First-principles data

Formula  Symmetry  Case  Method  Remark  Result  experiment
PdLi2O2  Immm  (010) face, t_film = 5.7 Å  HSE06@PBE  -  calculated minimum direct energy gap 3.251 eV  -
theta-aluminum oxide  -  (100) face, t_film = 5.7 Å  HSE06@PBE  -  calculated VBM–CBM gap 6.25 eV  bulk Al2O3 (θ, C2/m): band gap 7.4 eV
β-diantimony tetroxide  C2/c  (001) face, t_film = 9.1 Å  DFT (PBEsol)  doubtful: the cells may differ in a second way, such as a distortion that only some of them made, so their differences needn't come from the stated change  mean nearest-neighbour distance 2.016 Å; minimum interatomic distance 1.971 Å  -
TiSn2GeO8  P-1  -  DFT (PBEsol)  -  heat of formation -2.09 eV/atom  -
ZrPbS3  Pnma  (010) face, t_film = 7.4 Å  DFT (PBEsol)  doubtful: it includes the strain energy of another functional's geometry  surface formation energy 0.58 J/m²  -
zirconium titanate  I-4m2  (100) face, t_film = 5.8 Å  DFT (PBEsol)  -  ionization potential 6.66 eV  -
rutile titanium dioxide  -  -  HSE06 hybrid DFT  -  calculated minimum direct energy gap 3.392 eV  smallest direct gap 3.2 eV (rutile)
GaAlAsSb  R3m  (11-20) surface, 8.4 Å film  rSCAN  doubtful: it includes the strain energy of another functional's geometry  surface formation energy 0.58 J/m²  -
TiTaSi4  C2/m  (100) surface, 20.4 Å film  PET-OMAD-S (machine-learned potential)  -  surface formation energy 1.45 J/m²  -
Ga2Li3  R-3m  (0001) face, t_film = 9.2 Å  DFT (PBE)  -  work function 4.19 eV  -
Ga3AlPAs2Sb  Cm  -  HSEsol  -  calculated VBM–CBM gap 1.14 eV  -
Zr4N4Cl3Br  -  neutral Cl vacancy (V_Cl) (site 1 of 2) in a sheet, 36-atom supercell  r²SCAN+D3(BJ)  -  calculated largest energy gap near the Fermi level 2.037 eV; calculated HOMO-LUMO energy gap ΔEHL 0.161 eV  -
Sn2Ge2Te5Se3  -  ultrathin sheet  HSE06 hybrid DFT  doubtful: this k-mesh is coarse for a metal  work function 5.21 eV  -
Al2CTe  R3m  -  DFT (PBE)  -  GH 38.51 GPa; Hill-averaged Young's modulus 95.04 GPa; C11 153.7 GPa; C12 31.46 GPa; C13 21.64 GPa; C33 95.20 GPa  -
rock-salt CsCl  Fm-3m  (110) surface, 7.5 Å film  WC  -  ionization potential 5.02 eV  CsCl (Pm-3m): ionisation energy 7.71 eV (photoelectric threshold)
wurtzite AlAs  P63mc  -  revPBE  -  mean atomic volume 23.9 Å³/atom  AlAs (F-43m): volume 22.67 Å³/atom (diffraction)
LiInO  P4/mmm  neutral O vacancy (V_O), -1.5% biaxial epitaxial strain on (001) (ordered-phase indexing), 24-atom simulation cell, elemental phases as reference  MACE-MPA-0 (machine-learned potential)  -  formation energy E_f 2.16 eV  -
rocksalt sodium chloride  Fm-3m  (110) face, t_film = 9.9 Å  DFT (PBEsol)  -  mean nearest-neighbour distance 2.739 Å; film thickness measured between the outermost atomic centers 7.927 Å; minimum interatomic distance 2.693 Å  -
Ag2Sb2Te3Se  I4/mmm  -  r2SCAN meta-GGA  -  mean atomic volume 27.0 Å³/atom  -
AlGaLi2O4  C2/m  neutral Al vacancy (V_Al), 32-atom supercell  r2SCAN meta-GGA  -  total magnetic moment per cell 3 Bohr magnetons; largest on-site spin moment 0.395 Bohr magnetons  -
Hf4CN3  R-3m  neutral Hf vacancy (V_Hf) (next to 3 C and 3 N), 32-atom supercell, referenced to the pure elements  optB88-vdW  doubtful: it includes the strain energy of another functional's geometry  formation energy E_f 4.65 eV  -
Sn2HfS5Se  Cm  -  PET-OMat-S+D3(BJ) (machine-learned potential)  -  GH 21.56 GPa; Hill-averaged Young's modulus 54.10 GPa; Hill-averaged Poisson ratio 0.255  -
indium(I) iodide  Cmcm  (100) face, t_film = 4.7 Å  PBE0@PBE  -  calculated VBM–CBM gap 3.36 eV  -
GaIn2YN4  Cm  (010) face, t_film = 5.4 Å  DFT (PBE)  -  electron affinity 3.92 eV  -
GaIn3AsN3  Pm  -  PET-MAD-S 1.6 (machine-learned potential)  -  heat of formation -0.05 eV/atom  -
WMoB4  R3m  C substituting for B (site 3 of 4), 25% C  DFT-LDA  -  density of electronic states g(E) within roughly 0.4 eV on either side of the Fermi level 0.407 states/eV per atom  -
AlInPAs  Pm  (010) face, t_film = 10.2 Å  PBE0@PBE  -  electron affinity 3.86 eV  -
CaPbO2  Pmma  (100) face, t_film = 7.4 Å  DFT (PBE)  -  calculated VBM–CBM gap 1.44 eV  -
In3GaN4  P3m1  neutral In vacancy (site 1 of 3), 32-atom cell, from the pure elements  DFT (PBEsol)  doubtful: it includes the strain energy of another functional's geometry  formation energy E_f 6.19 eV  -
GaInS2  P6_3mc  ultrathin sheet, thickness of 4 layers  optB88-vdW  doubtful  electron affinity 5.47 eV  -
Ta2NbC2Si  I4mm  Ti substituting for Nb, 1 in 5  DFT (PBE)  -  density of electronic states g(E) within roughly 0.4 eV on either side of the Fermi level 0.317 states/eV per atom  -
W3Mo2Si10  Fmmm  (010) surface, 7.8 Å film  r²SCAN+rVV10  doubtful: it includes the strain energy of another functional's geometry  surface formation energy 2.81 J/m²  -